Formula  Space group  Case  Method  Remark  Result  measured
PbSnAsF  Amm2  lattice fixed to that of PbSnPF  SCAN  -  density of states within about 0.2 eV of the Fermi level 0.323 states/eV per atom; mean Fermi velocity 5.601 10⁵ m/s  -
KGeAsCl2  P-6m2  under 3 GPa pressure  LAK  -  density of states within about 0.2 eV of the Fermi level 0.888 states/eV per atom  -
Zr2Cd  I4/mmm  -  DFT-PBE  -  density of states within about 0.2 eV of the Fermi level 0.790 states/eV per atom; mean Fermi velocity 3.596 10⁵ m/s  -
ZrVTe8  P422  -0.5% uniaxial strain parallel to [110]  DFT-PBEsol  -  density of states within about 0.2 eV of the Fermi level 0.377 states/eV per atom; spin polarisation near the Fermi level 16.58 %; largest spin moment on one atom 0.632 μB; energy relative to the unstrained cell 0.135 meV/atom; uniaxial stress, positive in tension -0.385 GPa  -
TiHfSe4  P-3m1  on the lattice of TiPtSe4  LDA (VWN)  doubtful  density of states within about 0.2 eV of the Fermi level 0.236 states/eV per atom  -
CsCl-type ScAl  -  -0.5% isotropic strain within the (001) plane  DFT-PBEsol  -  density of states within about 0.2 eV of the Fermi level 0.407 states/eV per atom; mean Fermi velocity 4.497 10⁵ m/s; energy relative to the unstrained cell 0.182 meV/atom; mean in-plane stress, positive in tension -0.297 GPa  -
Hf2Pb3C3Sn2  R3m  -  DFT-r2SCAN  -  density of states within about 0.2 eV of the Fermi level 0.448 states/eV per atom  -
tetragonal monostrontium ruthenate  I4/mcm  -  LAK  -  density of states within about 0.2 eV of the Fermi level 0.246 states/eV per atom; spin polarisation near the Fermi level -90.67 %; largest spin moment on one atom 1.401 μB  SrRuO3 (Pnma): ordered moment 1.4 μB (for Ru, neutron powder diffraction)
hexagonal nickel monoselenide  -  -  WC  -  density of states within about 0.2 eV of the Fermi level 0.629 states/eV per atom; mean Fermi velocity 4.257 10⁵ m/s  -
vanadium(II) oxide  Pm-3m  lattice fixed to that of NbO  r2SCAN+rVV10  -  density of states within about 0.2 eV of the Fermi level 0.666 states/eV per atom; spin polarisation near the Fermi level 59.25 %; largest spin moment on one atom 0.291 μB  -
LiGaSTe  P3m1  -  WC  -  density of states within about 0.2 eV of the Fermi level 0.250 states/eV per atom; mean Fermi velocity 4.901 10⁵ m/s  -
HfSc  Cmmm  -  PBE+rVV10L  -  density of states within about 0.2 eV of the Fermi level 1.952 states/eV per atom  -
ScAuGe  P63mc  -  PBE+SOC  doubtful  density of states within about 0.2 eV of the Fermi level 0.189 states/eV per atom  -
W2MoGe3Si3  I4mm  +1% biaxial strain in the (001) plane  DFT-PBEsol  doubtful: the average over energy may be far from the value at the Fermi level itself, and can even change the other way  density of states within about 0.2 eV of the Fermi level 0.162 states/eV per atom  -
Hf2TiCrN4  P2/m  -  DFT-PBE  -  density of states within about 0.2 eV of the Fermi level 0.411 states/eV per atom; spin polarisation near the Fermi level -14.72 %; largest spin moment on one atom 1.542 μB  -
NbWMo6  Pmmm  +3.6% uniaxial strain parallel to [100]  DFT-PBE  -  density of states within about 0.2 eV of the Fermi level 0.548 states/eV per atom; energy relative to the unstrained cell 22.48 meV/atom; uniaxial stress, positive in tension 12.40 GPa  -
CaIr2  Fd-3m  on the lattice of SrIr2  DFT-PBE  -  density of states within about 0.2 eV of the Fermi level 1.097 states/eV per atom  -
Tl2SbBi  P4/mmm  uniaxial ε_[001] = +2%, ε⊥ = 0  DFT (LDA)  -  density of states within about 0.2 eV of the Fermi level 0.533 states/eV per atom; mean Fermi velocity 6.482 10⁵ m/s; energy relative to the unstrained cell 2.224 meV/atom; uniaxial stress, positive in tension 0.993 GPa  -
LaPd2  P6/mmm  (0001) biaxial strain, ε∥ = +2%, ε⊥ = 0  DFT-PBEsol  -  density of states within about 0.2 eV of the Fermi level 0.594 states/eV per atom; mean Fermi velocity 4.259 10⁵ m/s; energy relative to the unstrained cell 14.28 meV/atom; mean in-plane stress, positive in tension 5.127 GPa  -
ordered Sr0.5Ca0.5FeO3  P4/mmm  -  DFT (LDA)  -  density of states within about 0.2 eV of the Fermi level 0.234 states/eV per atom; spin polarisation near the Fermi level -32.23 %; largest spin moment on one atom 2.636 μB  -
SnGeSi  C2/m  +1% biaxial strain in the (001) plane  PBEsol+SOC  -  density of states within about 0.2 eV of the Fermi level 0.086 states/eV per atom  -
Sn2Al  I4/mmm  -  r2SCAN+rVV10  -  density of states within about 0.2 eV of the Fermi level 0.531 states/eV per atom  -
delta′-niobium(III) nitride  P63/mmc  -  DFT-r2SCAN  -  density of states within about 0.2 eV of the Fermi level 0.185 states/eV per atom; mean Fermi velocity 4.326 10⁵ m/s  -
RuCoSi4  P4/mmm  under 4 GPa pressure  PW91  -  density of states within about 0.2 eV of the Fermi level 0.420 states/eV per atom  -